AlGa$_{7}$P$_{8}$ [P3m1] ((0001)-plane biaxial strain: -2%) was studied in revPBE, where its volume equals 20.9 Å³/atom.
Within SevenNet-l3i5+D3(BJ) (machine-learned potential), In2GaAlO6 [Cm] is found to have a volume of 11.9 Å³/atom.
TiMoS2Se2 [P3m1] (+1% uniaxial strain along [11-20]) was studied in DFT-LDA, where its volume equals 18.7 Å³/atom.
MoWNb [P3m1] (under 6 GPa) was studied in PET-OMat-S (machine-learned potential), where its volume equals 16.2 Å³/atom.
Mg$_{2}$Cd$_{3}$S$_{5}$ [R3m] was studied in GGA-PBE, where its volume equals 24.9 Å³/atom.
Within vdW-DF-cx, WSSe [R3m] (under 3 GPa) is found to have a volume of 17.9 Å³/atom.
Within PET-OMat-S+D3(BJ) (machine-learned potential), anatase TiO$_{2}$ is found to have a volume of 11.5 Å³/atom. In experiments on TiO2 (I41/amd), the volume is 11.35 Å³/atom (298 K, diffraction).
Cd$_{2}$SeTe [R3m] was studied in PBE+D3(BJ), where its volume equals 32.0 Å³/atom.